Calculated properties

compound & space group & system & observed & method & remark & result \\
\hline
monoclinic GaSbSeTe$_2$ & C2/m & - & - & rVV10 & - & average DOS within approximately ±0.2 eV of the Fermi level 0.114 states/eV per atom \\
orthorhombic La$_2$SSe$_2$ & Immm & - & - & HSE06 & - & theoretical bandgap energy 2.4 eV \\
Sr2MgZnN & P4/mmm & - & - & r2SCAN & - & average DOS within approximately ±0.2 eV of the Fermi level 0.655 states/eV per atom; free-carrier plasma energy averaged over all directions 3.312 eV; in-plane Drude plasma frequency 3.404 eV; c-axis Drude plasma frequency 3.121 eV; orientation-averaged ρλ product 19.86 10⁻¹⁶ Ω m²; ρλ figure of merit for basal-plane transport 18.80 10⁻¹⁶ Ω m² \\
KTaAs2 & I-42d & - & - & r2SCAN & - & hole effective mass (harmonic mean over directions) 0.612 m_0 \\
monoclinic RbNaMgO$_2$ & C2/c & biaxially strained by +1.5% in the (001) plane & - & HSE06 & - & theoretical minimum vertical band gap 4.109 eV; strain energy per atom 1.980 meV per atom; mean biaxial stress (tension positive) 1.382 GPa \\
L21 NbRu$_2$Al & - & - & volume = 14.43 Å³/atom (diffraction) & rMS-RPBEl & - & mean atomic volume 15 Å³ per atom \\
Ra2ZnF6 & P-3m1 & - & - & mBEEF & - & electron effective mass m* 0.43 m_0 \\
Nb2Zn & P4/nmm & - & - & HSE06 & - & mean atomic volume 17 Å³ per atom \\
trigonal Ru$_3$Rh$_2$Pt & P3m1 & - & - & PBEsol & - & electron-phonon resistivity at 300 K 11 uOhm cm \\
BaCaZn2Ag2 & P-3m1 & - & - & HSE06 & - & theoretical bandgap energy 0.0 eV \\
orthorhombic SrMg$_2$Ti$_2$O$_7$ & Imm2 & 8 GPa & - & HSE06 & - & mean atomic volume 10 Å³ per atom \\
triclinic TiGe$_3$N$_4$O$_2$ & P1 & - & - & r2SCAN & - & static dielectric constant ε$_0$ 8 \\
trigonal In$_2$Al$_4$P$_3$As$_3$ & P3m1 & - & - & PBEsol & - & mean atomic volume 23 Å³ per atom \\
rhombohedral RbIO$_3$ & R3m & - & - & PBEsol & without LO-TO splitting & highest optical phonon frequency at Γ 706 1/cm \\
hexagonal BaHOCl & P6$_3$mc & - & - & HISS+SOC & - & theoretical minimum vertical band gap 7.142 eV \\
tetragonal TiIrRhSn & I-4m2 & - & - & r²SCAN+SOC & - & mean atomic volume 16 Å³ per atom \\